DFT results

With EAM (force field), we obtain for Co$_{3}$Cu$_{2}$ (P-3m1) a C$_{11}$ of 116.3 GPa, a C$_{12}$ of 154.8 GPa, a C$_{13}$ of 75.60 GPa, a C$_{33}$ of 220.5 GPa and a C$_{44}$ of -2.43 GPa.
With CHGNet 0.3.0 (machine-learned potential), we obtain for VCoO$_{4}$ (Cmmm) an average volume per atom of 9.7 Å³/atom.
Calculations on AgMo$_{2}$KC$_{2}$ (P-6m2) with PW91 yield a formation enthalpy of 0.46 eV/atom.
Calculations on Ga$_{2}$NP (P3m1) ((0001) plane strained biaxially by -1%) with DFT-PBE yield an average volume per atom of 15.9 Å³/atom.
With DFT-PBE, we obtain for MgBaC$_{2}$O$_{6}$ (R-3m) (+2.25% biaxial (10-10) strain at constant perpendicular cell length) an effective mass of electrons of 0.96 m₀.
Calculations on Mo$_{2}$WS$_{6}$ (Cm) ([010] axis strained uniaxially by +1.5%) with GFN1-xTB (tight binding) (remark: doubtful: it relaxed to a cell whose proportions differ from the given one's by over 8%) yield a computed direct gap E$_{g}$,dir of 1.501 eV.
Calculations on a nanosheet of ZrSe$_{2}$ with HSEsol yield a computed direct gap E$_{g}$,dir of 1.887 eV.
Calculations on TaAlO$_{4}$ (Cmmm) with DFT-PBEsol yield a computed E$_{gap}$ of 1.82 eV.
With rVV10, we obtain for Al$_{2}$NCl (P3m1) (pressure: 2 GPa) an average volume per atom of 17.3 Å³/atom.
With MACE-MPA-0 (machine-learned potential), we obtain for a nanosheet of CoSb$_{2}$Te$_{4}$ (isotropic in-plane strain of +1.5%) an E$_{strained}$ − E$_{unstrained}$ of 2.676 meV atom⁻¹ and an average in-plane stress (tensile positive) of 1.331 N/m.
With DFT (LDA), we obtain for MoHfN$_{2}$ (P-6m2) a formation enthalpy of -1.29 eV/atom.
With DFT-PBE, we obtain for Sn$_{2}$PbCaO$_{6}$ (P4/mmm) an average volume per atom of 14.0 Å³/atom.
With MACE-MPA-0 (machine-learned potential), we obtain for PbFe$_{2}$BaO$_{6}$ (P4/mmm) a bulk modulus B of 153 GPa.
Calculations on La2Ni17B3 (R-3m) with DFT-PBE yield a formation enthalpy of -0.13 eV/atom.
Calculations on Ge4S2SeTe (Pm) (+1% biaxial strain in the (001) plane) with GLLB-SC yield a computed direct gap E$_{g}$,dir of 1.352 eV.
With r2SCAN+rVV10, we obtain for Pt$_{2}$SSe (P-6m2) an average volume per atom of 17.5 Å³/atom.
With GW (G0W0 from PBE), we obtain for InLaS$_{3}$ (P3m1) a computed E$_{gap}$ of 2.29 eV.
Calculations on BiIn$_{2}$ (P6/mmm) with DFT-PBEsol (remark: doubtful) yield a density of states within about 0.2 eV of the Fermi energy of 0.413 states/eV per atom.
With MACE-MPA-0+D3(BJ) (machine-learned potential), we obtain for Zr$_{2}$Hf$_{3}$Se$_{10}$ (P-3m1) ((0001) plane strained biaxially by +0.5%) an average volume per atom of 24.4 Å³/atom.
With DFT-r2SCAN, we obtain for NbAlO$_{4}$ (P-4m2) (remark: doubtful) a hole effective mass (harmonic mean over directions) of 1.052 m₀.
With DFT (LDA), we obtain for GaInScN$_{3}$ (Cm) (remark: doubtful: it includes the strain energy of another functional's geometry) a formation enthalpy of -0.96 eV/atom.
With AM05, we obtain for wurtzite SiC ((10-10) plane strained biaxially by +2.4%) an average volume per atom of 10.9 Å³/atom. When unstrained SiC (P63mc) is measured, the volume is 10.34 Å³/atom (diffraction).
Calculations on Hf2ZrTiN4 (Cmmm) with DFT-r2SCAN yield a density of states within about 0.2 eV of the Fermi energy of 0.338 states/eV per atom.
With DFT-PBE, we obtain for MoWO$_{6}$ (Pmm2) a computed E$_{gap}$ of 0.22 eV.